Q: What does DFT (PBE) give for hcp Re (space group P63/mmc, hexagonal) (at 6 GPa)?
A: The volume is 15 Å³ per atom.
Measurements on Re (P63/mmc) at ambient pressure find a volume of 14.71 Å³/atom (diffraction).